Within PBE, ordered Sn₀.₁Si₀.₄Ge₀.₅ in I-4m2, tetragonal (ε_[001] = -1%, uniaxial) is found to have a calculated VBM–CBM gap of 0.30 eV.
Within PBE, TiSiC₂ in P6₃mc, hexagonal (under uniaxial strain of -4.5% in the [1-100] direction, other dimensions fixed) (remark: without LO-TO splitting) is found to have a highest optical phonon frequency at Γ of 818 cm-1.
magnesium metasilicate (MgSiO₃) in C2/m, monoclinic was studied in PBEsol, where its incompressibility equals 171 GPa. As measured, MgSiO3 (perovskite, Pnma) has a bulk modulus of 258 GPa (powder, isothermal, pressure derivative assumed 4, static compression).
Within GFN1-xTB (tight binding), the cobalt nickel silicide CoNi₃Si₈ in Pm-3m, cubic (under biaxial strain of +1% in the (001) plane) is found to have a strain energy E_s of 0.622 meV per atom and an avg. in-plane stress (+ = tension) of 0.669 GPa.
titanium monosilicide (TiSi) in Cmmm, orthorhombic was studied in AM05, where its formation energy per atom equals -0.66 eV atom⁻¹. In experiments on TiSi (Pnma), the formation enthalpy is -164.6 kJ/mol (298 K).
Within PBE+U, the gadolinium indium copper selenide Gd₃In₂Cu₅Se₈ in Cm, monoclinic is found to have a formation energy per atom of -1.09 eV atom⁻¹.
lithium indium ditelluride (LiInTe₂) in R3m, rhombohedral was studied in r2SCAN, where its mean atomic volume equals 33.1 Å³ per atom.
Within PBEsol, the barium zirconium manganese oxide Ba₂ZrMnO₆ in P4/mmm, tetragonal (remark: doubtful) is found to have a mean density of states in a window of roughly ±0.2 eV centred on E_F of 0.268 states/eV per atom and an electron spin polarization in an energy window around E_F of 85.59 %.
Within MACE-MPA-0 (machine-learned potential), HfZr2Nb2C2N3 in Imm2 (+2.4% uniaxial strain along [100]) is found to have a strain energy E_s of 7.054 meV per atom and a uniaxial stress (tension positive) of 7.896 GPa.
Ta3NbC4 in Cmmm (+3% uniaxial strain along [001], other dimensions held) was studied in PBE, where its calculated VBM–CBM gap equals 0.00 eV.
1T-NbTe2 in P-3m1 (+2.25% shear strain between [1-100] and [0001]) was studied in r2SCAN, where its calculated VBM–CBM gap equals 0.00 eV. When unstrained NbTe2 (C2/m) is measured, the band gap is 0 eV (a metal, no gap).
GeHf₃O₈ in P2/m, monoclinic was studied in PBEsol, where its calculated VBM–CBM gap equals 2.43 eV.